DFT results

ω-titanium, -1% biaxial strain in the (0001) plane | DFT-PBEsol | strain along the (0001) plane normal 0.464 %
rhombohedral CuScO₂ (copper scandium oxide) (space group No. 166), on the lattice of CuGaO2 | DFT (LDA) | calculated direct gap Eg,dir 1.855 eV; vs measured: unstrained CuScO2 (3-layer polytype, R-3m): optical gap = 3.88 eV (powder, UV-vis absorption spectra)
rock salt zirconium nitride (space group No. 225), at 4 GPa | optB88-vdW | average DOS within approximately ±0.2 eV of the Fermi level 0.336 states/eV per atom | average Fermi velocity 10.12 10⁵ m/s | intraband plasma frequency ωp (isotropic average) 8.761 eV | ⟨ρλ⟩ (orientational average) 6.650 10⁻¹⁶ Ω m²; vs measured: ZrN (Fm-3m): plasma energy = 8.07 eV (film, 295 K, Drude-Lorentz fit to published optical spectra)
alpha-lithium antimonide | DFT-r2SCAN | volume 19.7 Å^3/atom; vs measured: volume = 19.88 Å³/atom (diffraction)
zinc blende aluminum phosphide, -1% biaxial strain in the (001) plane | DFT-PBEsol | hole eff. mass (directional harmonic avg.) 0.347 mₑ | strain energy per atom 1.686 meV/atom | average in-plane stress (tensile positive) -1.294 GPa
rock-salt PbSe (space group Fm-3m), -1.5% biaxial strain in the (111) plane | GFN1-xTB (tight binding) | volume 25.8 Å^3/atom; vs measured: unstrained PbSe (Fm-3m): volume = 28.67 Å³/atom (298 K, diffraction)
cubic GaB₃P₄ (space group No. 215) | DFT-PBEsol (remark: doubtful: the gap is so narrow that the bands may be inverted) | electron band mass 0.22 mₑ
zinc-blende BP (space group F-43m), +0.75% uniaxial strain along [111] | PBE+D3(BJ) | volume 11.5 Å^3/atom; vs measured: unstrained BP (F-43m): volume = 11.68 Å³/atom (diffraction)
vanadium aluminum carbide MAX phase (space group No. 194) | DFT-PBEsol | volume 11.7 Å^3/atom
CdO (space group Fm-3m) | DFT (LDA) (remark: doubtful) | average DOS within approximately ±0.4 eV of the Fermi level 0.044 states/eV per atom
Si (silicon) | DFT-r2SCAN | volume 20.2 Å^3/atom; vs measured: volume = 20.02 Å³/atom (298 K, diffraction)
Ir (iridium), at 2.5 GPa | optB88-vdW | volume 14.4 Å^3/atom; vs measured: Ir (Fm-3m) at ambient pressure: volume = 14.15 Å³/atom (diffraction)